Crystal, Space group, Functional, Mean atomic volume [A^3/atom], observed
Si, Ibam, PBE, 18, "Si (Fd-3m): volume 20.02 Å³/atom (298 K, diffraction)"